Rb4LaCe3S8 [R-3m, #166] by r2SCAN+rVV10 -> average Bader charge of Rb 0.80 e, average Bader charge of La 1.92 e, average Bader charge of Ce 1.89 e, average Bader charge of S -1.35 e
Ti4AsTe5 [C2/m] by r2SCAN -> second-order elastic constant C44 36.8 GPa, second-order elastic constant C55 31.4 GPa, second-order elastic constant C66 34.7 GPa, second-order elastic constant C15 5.5 GPa, second-order elastic constant C25 -6.1 GPa, second-order elastic constant C35 -7.4 GPa
Sr3Ag4Ge4 [Immm, #71] by r2SCAN -> bare Drude plasma energy 4.02 eV, minimum Drude plasma frequency over polarization directions 3.81 eV, lowest plasmon energy 12.24 eV, solar absorptivity of the opaque material 48 %, visible light transmittance of a 10 nm film 46 %, hyperbolic bandwidth 0.00 eV
Sc2MgInC [P4/mmm, #123] by r2SCAN -> Vzz(C) 2.52 ×10²¹ V/m², C quadrupolar asymmetry parameter ηQ 0.00
C15H21NO2 [P-1, #2] by r2SCAN+rVV10 -> 2p orbital population per C atom (occupied states) 2.9, mean energy of the filled carbon 2p states measured from the valence band edge -4.07 eV, 1s orbital population per H atom (occupied states) 0.7, mean energy of the filled hydrogen 1s states measured from the valence band edge -5.09 eV, 2p orbital population per O atom (occupied states) 4.7, mean energy of the filled oxygen 2p states measured from the valence band edge -2.80 eV
Y8P3NSe4 [R-3m, #166] by r2SCAN -> Y 4d PDOS at EF (states/eV/Y atom) 0.52, P 3p PDOS at EF (states/eV/P atom) 0.062, N 2p PDOS at EF (states/eV/N atom) 0.049, Se 4p PDOS at EF (states/eV/Se atom) 0.071
Ce2Ir2Pb [P4/mbm, #127] by r2SCAN -> average Bader volume per Ce atom 18.8 Å^3, average Bader volume per Ir atom 23.7 Å^3, average Bader volume per Pb atom 26.2 Å^3
C9H14N2O2S2 [P-1, #2] by r2SCAN+rVV10 -> formation energy per atom -0.20 eV per atom
LaNiRhSbP [P4/nmm, #129] by r2SCAN -> 5d orbital population per La atom (occupied states) 2.3, centroid of the occupied La 5d PDOS (EF = 0) -3.35 eV, 4f orbital population per La atom (occupied states) 0.2, centroid of the occupied La 4f PDOS (EF = 0) -2.29 eV, 3d orbital population per Ni atom (occupied states) 8.8, centroid of the occupied Ni 3d PDOS (EF = 0) -2.56 eV
Ca2GaGeAs [P2_1/m, #11] by r2SCAN+rVV10 -> Re εr at 633 nm wavelength 10, imaginary dielectric function ε2(633 nm) 14
K2NaTlAs2 [Ibam, #72] by HSE06 -> calculated direct gap Eg^dir 0.96 eV, calculated SOC-corrected band gap 0.89 eV, calculated spin-orbit-corrected direct band-gap energy 0.89 eV
Y8NiSe3S4 [R-3m, #166] by r2SCAN -> Re εr at 633 nm wavelength -1.9, imaginary dielectric function ε2(633 nm) 5.6
LiAgCu2Br4 [I-42m, #121] by r2SCAN+rVV10 -> electron effective mass mn* (density of states) 0.27 m₀, conduction band effective density of states Nc at 300 K 3.6e+18 cm⁻³, E_CB2 − E_CB1 2.17 eV, valence-band hole effective mass 2.1 m₀, m*_DOS,h 4.4 m₀, effective density of states in the valence band at 300 K 2.3e+20 cm⁻³
Rb2Co3AcF12 [R-3, #148] by HSE06 -> calculated band gap Eg 0.00 eV
CsGaBP2O8(OH) [P2_1/c, #14] by r2SCAN -> average volume per atom 12.7 A^3/atom [experiment: volume 12.50 Å³/atom (295 K, diffraction)]
Sr2Cu2Sn [Immm, #71] by r2SCAN -> second-order elastic constant C44 22.5 GPa, second-order elastic constant C55 25.8 GPa, second-order elastic constant C66 37.4 GPa